Q: What does SevenNet-0 (machine-learned potential) give for YTaO4 [Pmn21]?
A: The cell volume per atom is 23 Å³/atom.
Measurements on YTaO4 (P2/c) find a volume of 12.25 Å³/atom (diffraction).

Q: What does PBE+D3(BJ) give for Al4S3Se3 [P2/m] (-1.5% uniaxial strain along [100])?
A: The calculated electronic band gap is 0.5 eV.

Q: What does GGA-PBEsol give for rhombohedral Li2NbAsO6 [R3, #146]?
A: The volumetric mass density is 4.483 g/cc, the mean NN distance is 1.905 Å, the cell parameter a is 5.050 Å, the lattice parameter c is 13.97 Å and the average distance from the As site to its 6 nearest neighbors is 1.863 Å.

Q: What does r²SCAN give for tetragonal KCdSb [P4/nmm, #129] (+3% biaxial strain in the (001) plane) (remark: without LO-TO splitting)?
A: The ω_max(Γ) is 137 cm⁻¹.